First-principles data

- Ga6WZr (C2/m), Ge atom occupying a Ga lattice site (Ge_{Ga}) (next to 8 Ga, 3 W and 1 Zr), 16.7% Ge: PW91 DOS near EF (about ±0.4 eV) 0.444 states/eV per atom
- NiPdSi2(0 1 0) surface (Pmc21), 5.8 Å film: PBEsol surface energy 2.03 J/m^2
- Al3ScO6 (Cm), neutral O vacancy (V_{O}) (next to 2 Al and 1 Sc), 30-atom cell, from the pure elements: WC (remark: doubtful: it includes the strain energy of another functional's geometry) formation enthalpy 6.57 eV
- La2Zn (I4/mcm): PBEsol V/N 27.0 Å³ per atom
- GaIn3Se3S (Pm): SevenNet-l3i5+D3(BJ) (machine-learned potential) frequency of the lowest Γ-point optical mode (negative values denote imaginary frequencies) 31.67 cm⁻¹
- NbScC2(11-20) surface (R-3m), 9.5 Å film: PBEsol vacuum work function 3.52 eV
- 3R-MoS2 (R3m), sheet, 1 layer: r²SCAN+rVV10 electron affinity χ 4.40 eV; vs measured: MoS2 (P63/mmc): electron affinity = 4 eV
- BiSbSeTe2 (P2/m), freestanding sheet, 1 layer: PBE+D3(BJ) electron band mass 0.10 mₑ
- Pt3S2Se4 (P-3m1): PBE+D3(BJ) unit-cell parameter a 3.706 Å, unit-cell parameter c 14.27 Å
- Ru2NbTi (P4/mmm): PBE E_f -0.48 eV atom⁻¹
- Bi2Te2Se, neutral Bi-on-Se antisite (Bi_{Se}) in a sheet, 35-atom cell: TPSS (remark: doubtful) total spin moment per cell 0.498 μ_B, maximum atom-resolved spin moment 0.096 μ_B
- Ta3Hf2C5 (R-3m): r2SCAN unit-cell parameter a 3.199 Å, unit-cell parameter c 39.27 Å
- InBi2SbTe6 (Cm), neutral Te-on-Bi antisite (Te_{Bi}) (site 1 of 2), 30-atom cell, from the pure elements: vdW-DF-cx (remark: doubtful: it includes the strain energy of another functional's geometry) formation enthalpy 0.95 eV
- 1T-tantalum diselenide, freestanding sheet, 1 layer: rev-vdW-DF2 vacuum work function 4.86 eV; vs measured: TaSe2 (P63/mmc): work function = 5.5 eV (film, 4 layers, in-situ ultraviolet photoemission)
- cubic strontium chloride, Ca atom occupying a Sr lattice site (Ca_{Sr}), 1 in 16: HSE06@PBE theoretical largest spacing between adjacent energy levels near the Fermi level 6.547 eV, theoretical energy of the lowest unoccupied state relative to the highest occupied state 6.547 eV; vs measured: undoped SrCl2 (Fm-3m): band gap = 7.5 eV
- AgInS2 (Pna21), (010) surface, 8.2 Å film: r2SCAN surface energy 0.42 J/m^2